Calculated properties

ZrGeO4 (space group I41/a), under 5 GPa pressure; GGA-PBEsol; unit-cell edge length a: 4.839 Å; c lattice constant: 10.44 Å; density ρ: 6.192 g cm⁻³; avg. NN distance rNN: 1.831 Å; minimum distance from Zr to its nearest neighbors: 2.127 Å; distance from Zr to its farthest first-shell neighbor: 2.236 Å [measured: ZrGeO4 (I41/a) at ambient pressure: a = 4.866, c = 10.55 Å (diffraction)]